Crystal & Space group & Case & Method & Remark & Result & experiment \\
\hline
Nb₅V₃Au₄ & P1, no. 1 & - & SevenNet-l3i5 (machine-learned potential) & doubtful: it relaxed to a cell whose proportions differ from the given one's by over 8% & Voigt–Reuss–Hill shear modulus 35.62 GPa; Hill-averaged Young's modulus 99.77 GPa; frequency of the highest optical mode at Γ in the computed cell 236.2 cm^-1; ΔH_mix relative to V₂Au (C2/m) and Nb₂Au (C2/m) -35.71 meV atom⁻¹; ν_VRH 0.400; aggregate compressional wave velocity V_P 4.330 km s⁻¹ & - \\
AgYTe₂ & R3m, no. 160 & - & GGA-PBEsol & - & elastic stiffness c44 -1.01 GPa & - \\
MgSc₂Se₂Te₂ & P1, no. 1 & - & DFT-LDA & - & volume 30.6 A^3/atom & - \\
WIr3 & Pm-3m & - & MS-B86bl & - & density of states within about 0.2 eV of the Fermi energy 0.658 states/eV per atom; ⟨v_F⟩ 4.776 10⁵ m/s & - \\
ZnSnO₃ (zinc tin trioxide) & R3c, no. 161 & on the lattice of CdSnO3 & PBE0-1/3 & - & calculated energy band gap 3.77 eV & unstrained ZnSnO3 (R3c): band gap 3.4 eV \\
AlNbO4 & P2/c & - & GGA-PBEsol & - & ε(0) 23.0 & AlNbO4 (C2/m): static permittivity 12 (ceramic, at microwave frequency) \\
In₃SbS₂ & Fmmm, no. 69 & - & HISS+SOC & - & volume 24.2 A^3/atom & - \\
NaErPoTe & R3̄m, no. 166 & - & GGA-PBEsol & not the ground state & volume 31.7 A^3/atom & - \\
ZrRuSe & F4̄3m, no. 216 & - & GGA-PBEsol & without LO-TO splitting & highest-frequency Γ mode without LO–TO splitting 220 cm^-1 & - \\
Ti₂S₃ (dititanium trisulfide) & C2/m, no. 12 & - & r²SCAN & - & density of states within about 0.2 eV of the Fermi energy 0.613 states/eV per atom; Voigt–Reuss–Hill shear modulus 61.14 GPa; Hill-averaged Young's modulus 149.1 GPa; ν_VRH 0.220; aggregate compressional wave velocity V_P 6.825 km s⁻¹; transverse sound velocity v_t of the polycrystalline aggregate 4.092 km s⁻¹ & - \\
Pb4ZnS2Te3 & R3m & - & HSE & - & m_e* 0.56 m_0 & - \\
CaAlPO & P63mc & - & SOGGA11 & - & calculated minimum vertical band gap 2.965 eV & - \\
SrTeO₄ (strontium tellurate) & R3̄m, no. 166 & - & MACE-MPA-0 (machine-learned potential) & - & volume 13.5 A^3/atom & SrTeO4 (Pbcn): volume 15.40 Å³/atom (295 K, diffraction) \\
Cs₆OPo₂ & P3̄m1, no. 164 & - & r²SCAN & - & ε(0) 10.3 & - \\
IrCu₂Al & F4̄3m, no. 216 & - & r²SCAN & - & heat of formation -0.36 eV per atom & - \\
NaK₂F₃ & I4/mmm, no. 139 & - & GGA-PBEsol & - & lowest ω_opt(Γ) (< 0 if imaginary) -37.00 cm^-1; mean clamped-ion dielectric constant 1.996; directionally averaged long-wavelength refractive index 1.413; birefringence (n_e − n_o) -0.004 & - \\